Simulation summary

[DFT-PBEsol] FeCuGa2 (P4/mmm): magnetic moment per atom = 0.38 μ_B/atom
[MACE-MPA-0+D3(BJ) (machine-learned potential)] trigonal InSiS3 (P-31m, trigonal): enthalpy of formation = -0.67 eV per atom
[DFT-PBEsol] trigonal SrGaSiH (P3m1, trigonal), -1.2% biaxial strain parallel to (10-10): lowest ω_opt(Γ) (< 0 if imaginary) = 134.2 1/cm
[GW (G0W0@HSE06)] trigonal Ti2SnSSe5 (P3m1, trigonal), lattice parameters set to Hf2SnSSe5 values: calculated band gap Eg = 1.04 eV
[PET-MAD-S 1.6 (machine-learned potential)] hexagonal Ta4AuC2Bi (P-6m2, hexagonal): second-order elastic constant C11 = 267.2 GPa, second-order elastic constant C12 = 138.9 GPa, second-order elastic constant C13 = 142.6 GPa, second-order elastic constant C33 = 247.3 GPa, second-order elastic constant C44 = -9.65 GPa
[r²SCAN+D3(BJ)-ATM] orthorhombic ordered MgHfSb0.5As0.5 (Cmcm, orthorhombic), (001) biaxial strain, ε∥ = +1%, ε⊥ = 0: density of states N(E) averaged over approximately EF ± 0.4 eV = 0.400 states/eV per atom, strain energy per atom = 2.955 meV atom⁻¹, average of the two in-plane principal stresses (tension taken as positive) = 2.140 GPa
[optPBE-vdW] Pt3PdNi4 (Pmm2): magnetic moment per atom = 0.47 μ_B/atom
[DFT-PBEsol] B2 MnNi (Pm-3m, cubic) (remark: doubtful: the cell's symmetry or starting geometry may have kept it from a lower structure): V/N = 11.5 Å3/atom; vs experimental value: volume = 13.23 Å³/atom (diffraction)
[DFT-PBEsol] rhombohedral SrAlB2O6 (R-3, rhombohedral), lattice parameters set to SrInB2O6 values: average nearest-neighbour interatomic distance = 1.581 Å, average distance from the Al site to its 6 nearest neighbors = 1.927 Å
[HSE12s] rhombohedral Pb3CdS2Se2 (R3m, rhombohedral): calculated smallest direct gap = 0.983 eV
[r²SCAN+D3(BJ)] Pb4H6Cl10Si4 (P-1), -1.2% uniaxial strain along [100]: V/N = 25.4 Å3/atom
[HSE12s] orthorhombic Ta3Ag (Cmmm, orthorhombic), pressure: 8 GPa: transverse elastic wave velocity in the polycrystal = 1.960 km/s, elastic-constant Debye temperature TD = 255.0 K